The (201) facet of Ni$_3$Fe$_5$ (P4/mmm, No. 123) was studied in r2SCAN meta-GGA, where its work function equals 4.87 eV.

The (10$\bar{1}$1) facet of AuSb (P6$_3$/mmc, No. 194) was studied in r2SCAN+rVV10, where its work function equals 4.71 eV.

The (40-3) surface of Fe8Co2Si (C2/m) was studied in r2SCAN meta-GGA, where its work function equals 4.81 eV.

Within r2SCAN meta-GGA, the (210) facet of W5Si3-type pentavanadium trisilicide is found to have a work function of 4.34 eV.

The (001) facet of TiTbGe (I4/mmm, No. 139) was studied in r2SCAN meta-GGA, where its work function equals 2.39 eV.

The (211) facet of cubic MoBaO$_3$ was studied in r2SCAN meta-GGA, where its work function equals 3.30 eV.

The (001) facet of Ni$_2$Sr$_3$O$_6$ (I4/mmm, No. 139) was studied in r2SCAN meta-GGA, where its work function equals 3.90 eV.

The (331) facet of NaCl-type indium monoselenide was studied in RPBE, where its work function equals 4.03 eV. As measured, InSe (R3m) has a work function of 4.5 eV ((001) face, XPS secondary-electron cutoff).

Within r2SCAN+rVV10, the (21-30) surface of NiAs-type PtBi (P63/mmc) is found to have a work function of 4.37 eV.

The (012) facet of Zr$_6$C$_2$O (Pnnm, No. 58) was studied in r2SCAN meta-GGA, where its work function equals 3.09 eV.

Within r2SCAN+rVV10, the (01-15) surface of Dy4Se3 (R-3m) is found to have a work function of 2.96 eV.

The (170) facet of In$_2$PtCa (Cmcm, No. 63) was studied in r2SCAN meta-GGA, where its work function equals 3.41 eV.